Calculated properties

zircon-type ZrSiO4, using the r²SCAN-relaxed structure; HSE; calculated bandgap energy: 6.45 eV [experiment: band gap = 7.1 eV (estimate from synchrotron-excited luminescence spectra)]
InSb-I, at the r2SCAN+rVV10 geometry; QSGW; calculated bandgap energy: 0.37 eV [experiment: band gap = 0.18 eV (sphalerite, at Γ)]
β-Ga2O3 [C2/m]; RPBE; calculated bandgap energy: 1.89 eV [experiment: band gap = 4.9 eV (bulk)]
zircon-type YAsO4; HSE; calculated bandgap energy: 6.19 eV
corundum-type Mg4Ta2O9; HSE; calculated bandgap energy: 6.03 eV
NaCaB5O6(OH)6·5H2O [P-1]; r2SCAN0; calculated bandgap energy: 8.15 eV
orthorhombic PbCl2, at the r2SCAN+rVV10 geometry; G₀W₀@r2SCAN; calculated bandgap energy: 5.64 eV [experiment: band gap = 4.86 eV (probably a direct gap, at an unstated temperature, from optical spectra, on microcrystals embedded in NaCl)]
Ag8GeS6 [Pna21], on the r2SCAN structure; HISS; calculated bandgap energy: 2.02 eV [experiment: band gap = 1.39 eV (single crystal, photocurrent quantum yield spectra)]
Tl6SeI4 [P4/mnc]; HSE; calculated bandgap energy: 2.26 eV [experiment: band gap = 1.86 eV]
La3CuGeSe7 [P63], at the r2SCAN+rVV10 geometry; an optimally tuned hybrid with spin-orbit coupling; calculated bandgap energy: 2.32 eV [experiment: band gap = 2.0 eV (hexagonal, approximate value)]
rocksalt NaBr; optB86b-vdW; calculated bandgap energy: 4.17 eV [experiment: band gap = 7.1 eV]
P2Se5 [P21/c]; r2SCAN0; calculated bandgap energy: 3.20 eV
cubic RuSe2, using the r²SCAN-relaxed structure; an optimally tuned hybrid with spin-orbit coupling; calculated bandgap energy: 0.68 eV [experiment: optical gap = 1.0 eV (300 K, direct)]
La3CuO2S3 [Pnma]; DFT-LDA; calculated bandgap energy: 0.82 eV
KTaO3 [Pm-3m]; HSE; calculated bandgap energy: 3.55 eV [experiment: band gap = 3.6 eV (perovskite)]
LiCu3TiS4 [P-43m]; r2SCAN0; calculated bandgap energy: 3.48 eV [experiment: band gap = 2.23 eV (powder, diffuse reflectance)]
CdI2-type VCl2 [P-3m1]; rev-vdW-DF2; calculated bandgap energy: 1.43 eV
BiO(IO3) [Pca21]; r²SCAN; calculated bandgap energy: 2.90 eV [experiment: optical gap = 3.17 eV (powder, indirect, hydrothermal 72 h, 52 nm crystallites, diffuse reflectance Tauc plot)]
fluorite-type HgF2; r²SCAN; calculated bandgap energy: 1.45 eV
stibiocolumbite (NbSbO4); PBE0; calculated bandgap energy: 4.46 eV [experiment: band gap = 3.12 eV (powder)]
monoclinic MoO2; r2SCAN0; calculated bandgap energy: 1.50 eV
TlSe-type TlInTe2; SCAN; calculated bandgap energy: 0.84 eV [experiment: band gap = 0.86 eV (indirect)]
AgPd(IO3)3 [P-1], using the r²SCAN-relaxed structure; B3LYP (remark: it relaxed far from the starting structure); calculated bandgap energy: 3.58 eV
CsErZnTe3 [Cmcm]; BLYP (remark: 4f levels left out); calculated bandgap energy: 1.45 eV [experiment: band gap = 2.12 eV (approximate value)]
Cs2Ag2TiS4 [P42/mcm], at the r2SCAN+rVV10 geometry; G₀W₀@HSE06; calculated bandgap energy: 2.97 eV [experiment: band gap = 2.44 eV (optical absorption)]
inverse spinel NiFe2O4 [Imma], cell and ions relaxed in r2SCAN+U; G₀W₀@HSE06 with spin-orbit coupling; calculated bandgap energy: 3.32 eV
PbF2 [Fm-3m]; r²SCAN; calculated bandgap energy: 4.93 eV [experiment: band gap = 5.0 eV (cubic)]
Cs2PdSe8 [I41/acd]; PBE0; calculated bandgap energy: 2.92 eV
defect chalcopyrite ZnIn2Te4, at the r2SCAN+rVV10 geometry; G₀W₀@r2SCAN; calculated bandgap energy: 1.94 eV [experiment: band gap = 1.4 eV (roughly, a direct gap, at an unstated temperature, by optical absorption)]
rhombohedral CsGeCl3 [R3m], at the r2SCAN+rVV10 geometry; HSE; calculated bandgap energy: 2.43 eV
Pb4V2O4(Se2O5)(SeO3)4 [Fdd2]; GGA-PBE; calculated bandgap energy: 2.37 eV
tetragonal CsO2 [I4/mmm]; HSE06+D3; calculated bandgap energy: 1.94 eV